{"formula": "PbMg3Se2Te2", "sg": "Cm", "xc": "PBEsol", "E_f [eV/atom]": -0.80}
{"formula": "TaBiBa₂O₆", "sg": "Pmm2, #25", "xc": "HSE06@PBE", "theoretical smallest valence-to-conduction band gap at the same k-point [eV]": 3.362, "experiment": "TaBiBa2O6 (R-3): band gap = 3.2 eV (film, 40 nm, optical absorption)"}
{"formula": "TiBi₂PbO₆", "sg": "R3, #146", "xc": "PBEsol", "E_f [eV/atom]": -1.77}
{"formula": "CoAgCu3", "sg": "I4mm", "case": "+0.8% biaxial strain in the (001) plane", "xc": "PBEsol", "cell parameter a [angstrom]": 2.629, "unit-cell edge length c [angstrom]": 17.83, "ρ [g/cc]": 9.630, "average nearest-neighbour interatomic distance [angstrom]": 2.513, "shortest Ag–X distance (X in the first shell) [angstrom]": 2.629, "longest Ag bond length in the first coordination shell [angstrom]": 2.721}
{"formula": "titanium(IV) oxide (TiO₂)", "sg": "P6₂22, #180", "case": "ε_biax = -1.5% in the (112̄0) plane", "xc": "SevenNet-0 (machine-learned potential)", "mean atomic volume [A^3/atom]": 20.0, "experiment": "unstrained TiO2 (P42/mnm): volume = 10.41 Å³/atom (diffraction)"}
{"formula": "AgSrSH", "sg": "P4/nmm, #129", "xc": "r2SCAN", "ρ [g/cc]": 5.096, "average nearest-neighbour interatomic distance [angstrom]": 2.582, "cell parameter a [angstrom]": 4.068, "unit-cell edge length c [angstrom]": 8.998, "mean H-site bond distance (CN = 4) [angstrom]": 2.474}
{"formula": "CoSn", "sg": "Pm-3m", "xc": "WC", "E_f [eV/atom]": 0.09, "experiment": "CoSn (P6/mmm): formation enthalpy = -7 kcal/mol (298 K)"}
{"formula": "Mo2N", "sg": "P-31m", "xc": "r2SCAN", "density of states N(E) averaged over approximately EF ± 0.2 eV [states/eV per atom]": 0.602}